1. Hf₂TaS₄Te₂ (space group P3m1), Sb substituting for Te (next to 3 Ta), on 1 of 8 sublattice sites: HSE06+D3(BJ) (remark: doubtful) substitutional energy 0.89 eV
2. Ni₄In₃Bi₃ (space group Pm), Mn substituting for Ni (site 3 of 4), 25% Mn substitution: AM05 density of states N(E) averaged over approximately EF ± 0.4 eV 0.638 states/eV per atom, degree of spin polarisation around EF -15.24 %, net magnetic moment of the simulation cell (spin only) 3.553 μ_B, maximum spin magnetic moment on a single atom 3.197 μ_B
3. wolframite-type nickel molybdate, Ta substituting for Mo, on 1 of 4 sublattice sites: Hartree-Fock (remark: doubtful) theoretical maximum gap around the Fermi energy 9.784 eV [experiment: undoped NiMoO4 (P2/c): band gap 1.7 eV (polycrystal, 295 K, optical reflectance edge)]
4. AsSeCl (space group P6₃mc): rVV10 single-crystal elastic constant C13 16.33 GPa, single-crystal elastic constant C33 39.53 GPa, single-crystal elastic constant C44 12.06 GPa, Voigt-Reuss-Hill Poisson ratio ν_VRH 0.270
5. Sc₄PtIn₃(110) surface (space group P4/mmm), 6.8 Å thick film: DFT-PBEsol work function 3.91 eV
6. Fe₇Co₂(0001) surface (space group P3̄m1), 7.3 Å thick film: hybrid DFT (HSE06) (remark: doubtful: the cells may be in different spin or electronic states, so their differences needn't come from the stated change) density of states N(E) averaged over approximately EF ± 0.2 eV 0.277 states/eV per atom, degree of spin polarisation around EF -3.67 %, maximum spin magnetic moment on a single atom 3.099 μ_B
7. Ru₂Co₃Ni(112̄0) surface (space group P3m1), 7.8 Å thick film: DFT (r2SCAN) (remark: doubtful: it includes the strain energy of another functional's geometry) E_surf 2.57 J/m²
8. Ir5Al (space group Cmmm), Pt substituting for Ir (site 1 of 3), 1 in 30: optB88-vdW (remark: doubtful: it includes the strain energy of another functional's geometry) substitutional energy -0.19 eV
9. Y₂Hf₂N₃(010) surface (space group C2/m), 6.7 Å thick film: hybrid DFT (HSE06) work function 2.94 eV
10. TiAl5 (space group Cmmm), (010) surface, 12.5 Å film: hybrid DFT (HSE06) theoretical E_gap 0.00 eV
11. gamma-manganese dioxide(001) surface (space group C2/m), 6.0 Å thick film: DFT (LDA) (remark: not the ground state) magnetic moment per atom 1.00 μB/atom
12. LaPdCuSn₂ (space group Cmme): SG4 density of states N(E) averaged over approximately EF ± 0.4 eV 0.456 states/eV per atom